As measured, CdTe (P63mc) has a band gap of 1.47 eV (film, UV-Vis absorption). GLLB-SC gives the (11-20) surface of wurtzite CdTe [P63mc] (4.7 Å film) a calculated minimum vertical band gap of 3.743 eV.
r²SCAN predicts that a Pb_As center in BiRu₂AsO₆ [#146] (1-in-4 replacement) has a calculated ε(lowest unoccupied) − ε(highest occupied) of 0.000 eV.
r²SCAN+rVV10 predicts that Ta2VMoO6 [R3] has a largest local magnetic moment (spin contribution) of 2.175 μ_B.
GGA-PBE predicts that Sn₂TiSiO₈ [#6] (remark: doubtful: the cell and its end members may not have kept one structure) has a ΔE_mix vs. Pmn21 SnSiO₄ and Pmn21 SnTiO₄ of 5.652 meV per atom.
GGA-PBE gives a Sn_Al center (next to 2 As and 2 P) in ordered AlP₀.₂₅As₀.₇₅ [#38] (1-in-32 replacement) (remark: doubtful: it includes the strain energy of another functional's geometry) a substitutional energy of 1.86 eV.
GGA-PBEsol gives ordered Sc₀.₆Al₀.₂In₀.₂N [#63] an effective mass of electrons of 0.27 mₑ.
PET-MAD-S 1.6 (machine-learned potential) predicts that Ta₂TiC₃ [#164] has an atomic volume of 10.8 Å^3/atom.
r²SCAN+D3(BJ)-ATM gives Sn substituting for Bi in Bi2Pd [I4/mmm] (under -1.2% of biaxial strain in the (001) plane, 1 in 18) a substitutional energy of -0.16 eV.